* ordered Zr0.5Ti0.5O2 [I-4m2], (100) surface plane, d_slab = 3.9 Å: DFT-PBEsol ionization potential (IP) 7.21 eV
* IrCoSi2 [P21], (100) surface plane, d_slab = 4.6 Å: DFT-PBEsol surface formation energy 1.80 J m-2
* Cs2TiCl3Br3 [R3m], (11-20) surface plane, d_slab = 11.1 Å: DFT-PBEsol calculated band gap 1.69 eV
* 6R-TaS2 [R3m], sheet, 3 layers: DFT-PBE WF 5.09 eV; vs experimental value: TaS2 (P63/mmc): work function 5.6 eV
* 4H-carborundum, (10-10) surface plane, 5.3 Å layer with hydrogen surface passivation: PBE0@PBE conduction band minimum below the vacuum level 1.22 eV
* L10 NiFe [P4/mmm], (110) surface, 10.5 Å film: DFT-PBEsol net magnetization 1.66 Bohr magnetons per atom
* ZnSiS3 [Cc]: HSE06@PBE calculated min. direct gap 3.568 eV
* TiMo3C2N2 [P-3m1]: revTPSS DOS near EF (about ±0.4 eV) 0.323 states/eV per atom